DFT results

crystal; space group; system; theory; remark; result; expt.
ScInN₂; #123; ε_[110] = -3%, uniaxial; r2SCAN meta-GGA; -; lowest zone-center optical phonon frequency (negative if imaginary) 153.0 1/cm; -
AuMnAs; P4/nmm; -; PET-OMat-S (machine-learned potential); "not the ground state; without LO-TO splitting"; highest optical phonon frequency at Γ 185 1/cm; -
TiCrAlC; P-3m1; P3m1 order with 17% unlike pairs; DFT (PBE); doubtful: it includes the strain energy of another functional's geometry; energy per atom referenced to the P63mc atomic arrangement 31.81 meV atom⁻¹; -
HfWO4; Pmn21; +1.2% biaxial strain in the (001) plane; PET-OMat-S (machine-learned potential); doubtful: it relaxed to a cell whose proportions differ from the given one's by over 8%; "energy difference ΔE with respect to the unstrained lattice 2.950 meV atom⁻¹; mean in-plane stress σ_∥ (positive = tensile) 3.148 GPa"; -
TiZr2HfSi4; Pmm2; -; MACE-MPA-0 (machine-learned potential); without LO-TO splitting; highest optical phonon frequency at Γ 352 1/cm; -
SnSiO₄; #20; ε_[100] = +1.6%, uniaxial; HSE06@PBE; -; calculated E_g^dir 4.722 eV; -
MoSi2-type Hf2Cu; I4/mmm; +0.8% biaxial strain in the (001) plane; DFT (PBEsol); -; "DOS within ~0.2 eV of E_F 0.545 states/eV per atom; average v_F 3.923 10⁵ m/s; energy difference ΔE with respect to the unstrained lattice 1.249 meV atom⁻¹; mean in-plane stress σ_∥ (positive = tensile) 1.343 GPa"; -
tetragonal Mn₂Sb; #129; -; DFT (PBE); not the ground state; average volume per atom 16.5 Å³/atom; volume = 18.17 Å³/atom (diffraction)
HfTi2O6; C2; -; DFT (PBE); -; ΔE_f -3.11 eV/atom; -
YGa₂AlN₄; #6; ε_biax = +0.8% in the (001) plane; DFT (PBEsol); -; "energy difference ΔE with respect to the unstrained lattice 1.091 meV atom⁻¹; mean in-plane stress σ_∥ (positive = tensile) 2.020 GPa"; -
KBiZr₂O₆; #12; ε_biax = +0.75% in the (010) plane; DFT (PBE); -; m_e* 1.29 m₀; -
CsCrP₂Se₇; #5; pressurized to 0.5 GPa; PET-OMat-S (machine-learned potential); -; average volume per atom 30.4 Å³/atom; -
In₂PAs; #156; -; DFT (PBEsol); -; "unit cell dimension a 4.221 Å; c lattice constant 6.938 Å; D_calc 5.204 g/cc; average nearest-neighbour interatomic distance 2.572 Å; shortest In–X distance (X any atom) 2.555 Å"; -
CdBi₄Te₇; #164; pressurized to 4 GPa; B3LYP; -; calculated E_g^dir 1.026 eV; -
CdSnS₂; #99; -; DFT-LDA; -; average volume per atom 22.6 Å³/atom; -
MnS; #166; (0001)-plane biaxial strain: -3.6%, cell clamped out of plane; PBE+U; -; calculated energy band gap 1.69 eV; -
Co₂Te₃O₉; #176; -; PBE+U; -; average volume per atom 15.7 Å³/atom; -
SnGeSe₄; #164; +2.4% [0001] uniaxial strain, lateral dimensions fixed; r2SCAN+D3(BJ); -; "average nearest-neighbour interatomic distance 2.639 Å; shortest Sn–neighbor distance in the first coordination shell 2.683 Å; maximum distance from Sn to its first-shell neighbors 2.683 Å"; -
Zn₂SbI; #187; pressurized to 0.5 GPa; revPBE; without LO-TO splitting; highest optical phonon frequency at Γ 144 1/cm; -
Ti₄In₂CN; #164; ε_[112̄0] = +1.5%, uniaxial; DFT-LDA; -; DOS within ~0.2 eV of E_F 0.390 states/eV per atom; -
AuSbS2; R-3m; -; DFT (PBEsol); -; "D_calc 8.013 g/cc; average nearest-neighbour interatomic distance 2.685 Å; unit cell dimension a 3.926 Å; c lattice constant 17.83 Å; average distance from the Au site to its 6 nearest neighbors 2.659 Å"; -
Pt₂CoVSi₄; #6; -; PET-OMat-S (machine-learned potential); without LO-TO splitting; highest optical phonon frequency at Γ 413 1/cm; -
SnSi₃O₈; #42; pressurized to 4 GPa; rigid-ion Morse (force field); -; average volume per atom 19.6 Å³/atom; -
Ru₂Ni₃Si₁₀; #139; -; PET-OMat-S (machine-learned potential); -; ΔE_f -0.35 eV/atom; -